When Li2ZrTeO6 [R3] is calculated with r²SCAN, the modulus of rigidity (G) is 97 GPa and the Young's modulus of elasticity is 235 GPa.

We ran r²SCAN on double perovskite La2MgZrO6 and found that its formation enthalpy is -3.62 eV/atom.

We ran r²SCAN on the (10-12) surface plane of Sc2Co3Si [P63/mmc] and found that its work function is 3.14 eV.

We ran r2SCAN+rVV10 on the (010) surface plane of CuInZrS3 [Cmcm] and found that its surface formation energy is 0.33 J m⁻².

We ran r2SCAN+rVV10, harmonic on SrPdS2 [I41/amd] and found that its frequency of the lowest-lying optic mode at the Brillouin-zone centre (r²SCAN, imaginary taken as negative) is 66 cm^-1, its frequency of the top phonon branch at Γ at the r2SCAN level, ignoring LO-TO splitting is 346 cm^-1, its r2SCAN minimum phonon frequency ω_min over cell-doubling modes (< 0 if imaginary) is 48 cm^-1, its r²SCAN minimum phonon frequency (negative if imaginary, otherwise set to 0) is 0 cm^-1, its highest frequency in the r²SCAN phonon dispersion is 346 cm^-1 and its r²SCAN mean phonon frequency is 193 cm^-1.

We ran r²SCAN on the (13-3) surface plane of Ti3Ru6AlSi2 [C2/m] and found that its work function is 4.45 eV.

We ran r²SCAN on the (11-2) surface of Mg8Zn3GaSe12 [P1] and found that its surface formation energy is 0.46 J m⁻².

We ran r²SCAN on SnSi23O48 [Cmmm] and found that its modulus of rigidity (G) is 214 GPa and its Young's modulus of elasticity is 521 GPa.

We ran r²SCAN on BeSi30N40 [Pm] and found that its magnetic moment is 0.00 μB/atom.

We ran HSEsol on LiTaO2 [P63/mmc] and found that its magnetic moment is 0.00 μB/atom.

When Zn2TeSe [R3m] is calculated with r2SCAN+rVV10, the density is 5.55 g cm⁻³, the signed distance to the hull of all other phases (positive above) is 31 meV atom⁻¹ and the E_coh is 2.79 eV/atom.

We ran r2SCAN+rVV10 on neutral V_Sb in Sc3SbSe6 [C2/m] (under antimony-rich conditions) and found that its E_form is 2.77 eV.

We ran r2SCAN+rVV10 on the (001) surface plane of Y2S3 [Fddd] and found that its surface formation energy is 0.74 J m⁻².

We ran r2SCAN+rVV10 on Li3TlF6 [P21/c] and found that its modulus of rigidity (G) is 23 GPa and its Young's modulus of elasticity is 61 GPa.

When Li6CdGe3Te2Se4S4 [C2] is calculated with r²SCAN, the density is 3.73 g cm⁻³, the signed distance to the hull of all other phases (positive above) is 15 meV atom⁻¹ and the E_coh is 3.32 eV/atom.

We ran r²SCAN on the (0001) surface plane of Ti3P4 [R-3m] and found that its surface formation energy is 0.84 J m⁻².

We ran PET-OMAD corrected by PBEsol, by classical dynamics on Na7O2(PO4) [P213] (element: Na, temperature: 600, vacancies: 2) and found that its log₁₀ D*(Na) (value or upper bound, 600 K, 2% Na vacancies, MD with a DFT-corrected MLIP) is -5.51 cm²/s, its log₁₀ of the MD-simulated 600 K Na ionic conductivity σ (Na vacancy fraction 2%, DFT-corrected machine-learning potential, may be an upper limit) is -0.46 S/cm and its Na diffusion activation energy Ea (2% of Na sites vacant, MD with a DFT-corrected MLIP) is 0.25 eV.

We ran r2SCAN+rVV10 on Ga16TeO24F6 [P-3] and found that its atomic volume is 10.1 Å^3/atom.

When the (0001) surface of RbNbSe2 [P63/mmc] is calculated with r2SCAN+rVV10 (remark: may be polar), the surface formation energy is 1.11 J m⁻².

When Mo2Te3Se [P3m1] is calculated with the study of doping limits (r2SCAN+rVV10, against HSE06's band edges), the CBM energy minus n-type Fermi-level pinning energy is -0.99 eV.

We ran HSE on BaMgSiO4 [P213] and found that its calculated band-gap energy is 6.06 eV.

When Ba8Co5Ge7O28 [P1] is calculated with r2SCAN+U, the weight fraction released as O2 in the first step is 0.2 %.

We ran HSE on inverse spinel NiGa2O4 [P4122] and found that its calculated minimum direct energy gap is 3.70 eV, its density is 6.17 g cm⁻³ and its signed distance to the hull of all other phases (positive above) is -48 meV atom⁻¹. In experiments on NiGa2O4 (alloy, Fd-3m), the band gap is 3.8 eV (film, spectroscopic ellipsometry).

When Rb3P7 [P-3] is calculated with r2SCAN+rVV10, with faces that a learned potential relaxed and DFT didn't, the E_form of a 5 nm particle from MLFF-relaxed slabs not re-relaxed in DFT is -0.426 eV/atom.